Q: What does PET-MAD-S 1.6 (machine-learned potential) give for trigonal NbTaCN (P3m1, no. 156) ((0001) in-plane biaxial strain of +2.4%)?
A: The volume is 11 Å³ per atom.

Q: What does PBEsol give for orthorhombic CoRb₂Se₂ (Ibam, no. 72) (using the Cs₂CoSe₂ cell parameters)?
A: The computed band gap is 0.0 eV.

Task: estimate the PBE+rVV10L result for C15 Ir₂Y (+1% (001) biaxial strain, out-of-plane dimension fixed).
Answer: density of states within about 0.2 eV of the Fermi level 0.622 states/eV per atom

Task: estimate the PBEsol result for CsRbFe4As4 (Cmmm) (-2.4% biaxial strain in the (100) plane) (remark: doubtful: it includes the strain energy of another functional's geometry).
Answer: energy relative to the unstrained cell -3.988 meV/atom

Task: estimate the PET-OMat-S (machine-learned potential) result for orthorhombic In₂ScYN₄ (Fmmm, no. 69).
Answer: transverse speed of sound in a polycrystal 3.703 km/s and elastic Debye temperature 519.3 K

Q: What does PBEsol give for RbLaO2 (R-3m)?
A: The electron effective mass is 0.66 electron masses.

Task: estimate the rev-vdW-DF2 result for trigonal AlB₂N₃ (P3m1, no. 156) (under 4 GPa pressure).
Answer: volume 8 Å³ per atom

Q: What does PBE+D3(BJ) give for Te (Cmmm)?
A: The volume is 31 Å³ per atom.
Experiment gives Te (P3121) a volume of 33.99 Å³/atom (diffraction).

Q: What does r2SCAN give for WSiC2 (P3m1)?
A: The bulk modulus is 245 GPa.

Q: What does PBEsol give for lonsdaleite (carbon) ((0001) in-plane biaxial strain of -1%)?
A: The strain normal to the (0001) plane is 0.033 %.

Q: What does SevenNet-l3i5 (machine-learned potential) give for FeCoPdNi (Pmmm)?
A: The volume is 12 Å³ per atom.

Q: What does MACE-MPA-0 (machine-learned potential) give for Ta6PtAl (Pm-3)?
A: The formation energy is -0.3 eV per atom.